compound  symmetry  case  theory  remark  result  measured
ordered Sn0.5Ge0.5Se0.25Te0.75  Pm, no. 6  -  PBE0@PBE  -  theoretical VBM–CBM gap 1.33 eV  -
simple cubic tin  -  -  DFT (r2SCAN)  -  V/N 28.6 A^3/atom  Sn (I41/amd): volume 27.06 Å³/atom (298 K, diffraction)
HTaO3  R-3c, no. 167  -  HSEsol  -  theoretical VBM–CBM gap 3.80 eV  HTaO3 (phase not stated): optical gap 4.7 eV (powder, described as N-doped, UV-vis diffuse reflectance)
HfMo2Si2  I4/mmm, no. 139  -  DFT (LDA)  doubtful: it includes the strain energy of another functional's geometry  formation energy -0.31 eV/atom  -
HfZrGa  Ima2, no. 46  -  DFT (LDA)  -  density ρ 9.941 g/cm³; avg. NN distance rNN 2.755 Å; unit-cell parameter a 5.283 Å; cell length b 6.549 Å; c-axis length 6.555 Å; average of the 10 shortest interatomic distances from the Ga site 2.779 Å  -
FeCo2Pd  P2/m, no. 10  -  DFT (PBEsol)  -  formation energy 0.07 eV/atom  -
LaNi2Si3  P6/mmm, no. 191  +0.8% biaxial strain parallel to (0001)  PET-OMAD-S (machine-learned potential)  -  E_strain 1.403 meV/atom; average in-plane stress (tensile positive) 1.885 GPa  -
Ga3AlPBi3  Cm, no. 8  -  PET-OMAD-S (machine-learned potential)  -  lowest zone-centre optic mode frequency (negative when imaginary) 24.90 cm⁻¹  -
Sn2Si4C5Ge  P3m1  -3% biaxial strain in the (0001) plane  DFT (PBE)  -  D(E) averaged from about 0.4 eV below to about 0.4 eV above EF 0.134 states/eV per atom  -
MgCu4S5  R3m  -  DFT (PBE)  -  density ρ 3.877 g/cm³; avg. NN distance rNN 2.281 Å; unit-cell parameter a 3.735 Å; c-axis length 46.66 Å; average of the 4 shortest interatomic distances from the Cu site 2.279 Å  -
ordered HfS1.5Se0.5  -  2D slab  HSE06@PBE  -  theoretical VBM–CBM gap 1.66 eV  -
HfTi2Ta2N5  R3m, no. 160  -  RPBE  doubtful  D(E) averaged from about 0.2 eV below to about 0.2 eV above EF 0.369 states/eV per atom  -